Simulation summary

| Formula | Symmetry | Case | Functional | Remark | Result | measured |
|---|---|---|---|---|---|---|
| SmPdIn | #189 | H interstitial | r2SCAN | 4f moments left out | single-atom hydrogen binding energy in the host 0.54 eV; relaxation volume of one H interstitial 4.3 Å3; M<sub>tot</sub>(host cell + one H atom) − M<sub>tot</sub>(host cell) 0.00 μ_B | - |
| GdAl<sub>4</sub> | #74 | H interstitial | r2SCAN | - | single-atom hydrogen binding energy in the host -0.37 eV; relaxation volume of one H interstitial 3.4 Å3; M<sub>tot</sub>(host cell + one H atom) − M<sub>tot</sub>(host cell) 0.01 μ_B | - |
| LaB<sub>4</sub> | #127 | - | r2SCAN | - | E<sub>form</sub> -0.62 eV/atom | - |
| KPdAs | #129 | - | r²SCAN+rVV10 | - | E<sub>form</sub> -0.46 eV/atom | - |
| EuCu2Te2 | P-3m1 | - | r²SCAN+rVV10 | the magnetic order is undecided | net magnetization 1.40 μ_B/atom | - |
| (111) silicon face of cubic SiC strained by −3% and functionalized with one-third of a monolayer each of fluorine, hydrogen and NH<sub>2</sub> groups | - | - | HSE06 | - | ionisation energy 5.77 eV; electron affinity 3.77 eV | - |
| Zn<sub>2</sub>(BO<sub>3</sub>)(OH) | #4 | (100) surface plane | r²SCAN+rVV10 | - | surface energy 0.69 J m⁻² | - |
| Sn-doped SiO₂ of OFF topology with 4 Ge atoms | - | - | PBE-D4 | - | H<sub>2</sub>O binding energy (BE) 65.9 kJ/mol; calculated density 1.89 g/cm3; pore limiting diameter 6.0 Å | - |
| LuCu<sub>2</sub>InO<sub>4</sub> | #164 | - | r2SCAN | - | E<sub>form</sub> -1.95 eV/atom | - |
| Nb4BeAs | P4/mcc | (001) surface | r2SCAN | - | WF 4.61 eV | - |
| YNi<sub>2</sub>Si<sub>2</sub> | #139 | (112) surface plane, no spin | r2SCAN | - | surface energy 1.81 J m⁻² | - |
| NaPbI<sub>3</sub> | #156 | - | HSE06 | - | calculated electronic band gap 2.17 eV | - |
| MgRhCu<sub>4</sub> | #65 | - | r2SCAN | - | average volume per atom 12.7 Å^3/atom | - |
| ThSi<sub>2</sub> | #141 | - | r2SCAN | - | E<sub>form</sub> -0.61 eV/atom | formation enthalpy -42 kcal/mol (Cc (tetragonal, α), 298 K) |
| CdI2-type Zn(OH)<sub>2</sub> | - | - | r²SCAN+rVV10 | - | net magnetization 0.00 μ_B/atom | - |
| defect chalcopyrite HgGa<sub>2</sub>S<sub>4</sub> | - | - | evGW0 | - | calculated electronic band gap 3.19 eV | band gap 3.0 eV (extrapolated to 0 K, by photoluminescence excitation, on a single crystal) |
| ZnBe<sub>2</sub>O<sub>3</sub> | #44 | - | G0W0 from r²SCAN | - | min. E<sub>g</sub>^dir (G0W0, r2SCAN start) 6.18 eV; ΔE<sub>g</sub> (direct minus fundamental, G0W0 from r²SCAN) 0.02 eV | - |
| Pd<sub>2</sub>PtSn<sub>3</sub> | #63 | - | r2SCAN | - | net magnetization 0.00 μ_B/atom | - |
| HO–Si–Si–H surface dimer | - | - | PBE | - | energy cost of strain and steric crowding 0.03 eV per dimer; ionisation energy 4.42 eV | - |
| rock-salt AgBr | - | - | r2SCAN | - | bulk modulus 45 GPa | bulk modulus 40.5 GPa (300 K) |
| Zn<sub>2</sub>ThGe<sub>4</sub>O<sub>12</sub> | #148 | - | r2SCAN | - | E<sub>form</sub> -2.15 eV/atom | - |
| LiMoO<sub>2</sub> | #12 | - | r²SCAN+U | - | average volume per atom 10.2 Å^3/atom | - |
| Cl2 F4 Na1 Sb1 | P-1, no. 2 | - | r²SCAN+rVV10 | - | E<sub>form</sub> -2.22 eV/atom | - |
| SrPdP | #14 | - | r2SCAN | - | calculated electronic band gap 0.06 eV | - |